HfW2NbSi4 in Pmm2 by r2SCAN meta-GGA => atomic volume 16 A^3/atom
V2Co3Al in P4/mmm by PBEsol+DMFT => maximum long-time d-shell magnetic moment in the paramagnetic phase 0.884 μB, largest instantaneous d-shell moment m_inst 1.911 μB, quasiparticle mass enhancement 2.045
Zr2Ta2SiGe in Imma, under biaxial strain of +2% in the (001) plane, other dimensions fixed by DFT-LDA => DOS within ~0.4 eV of E_F 0.478 states/eV per atom
GaIn4P2As3 in Imm2, (001) biaxial strain, ε = +1% by r2SCAN meta-GGA (remark: without LO-TO splitting) => ω_max(Γ) 323 cm-1
CsPbCO3F in P-6m2, (0001) biaxial strain, ε = +0.5% by PBEsol+SOC (remark: without LO-TO splitting) => ω_max(Γ) 1404 cm-1 [experiment: unstrained CsPbCO3F (P-6m2): highest zone-centre phonon 1407 cm⁻¹ (vibrational spectroscopy)]
Sr2Hf2ZrO8 in C2/m by rVV10 (remark: doubtful: it includes the strain energy of another functional's geometry) => formation energy referenced to the C2/m phases of Sr2Hf3O8 and Sr2Zr3O8 2.998 meV/atom
KLiCu2Br4 in I222 by DFT-LDA (remark: doubtful: it includes the strain energy of another functional's geometry) => heat of formation -1.1 eV per atom
HgTlAs3O6 in R3 by r2SCAN meta-GGA => effective mass of electrons 0.93 m₀
Rb2Mg2PBi in P4mm by DFT (PBEsol) => atomic volume 30 A^3/atom
Al3NPAs in Imm2, (001) biaxial strain, ε = -1% by PBEsol on HSE06 bands + spin-orbit coupling => electron mobility averaged over all directions at 300 K 1009 cm2/V·s, electron mobility at 300 K averaged over directions in the strained plane 851.8 cm2/V·s
MgMnNi4Au2N2 in I4/mmm by r2SCAN+rVV10 (remark: not the ground state) => heat of formation -0.3 eV per atom
Mg2TaIn in P4/mmm, on the lattice of Mg2HfIn by WC+SOC => DOS within ~0.2 eV of E_F 0.433 states/eV per atom, average electron speed at the Fermi level 4.363 10⁵ m/s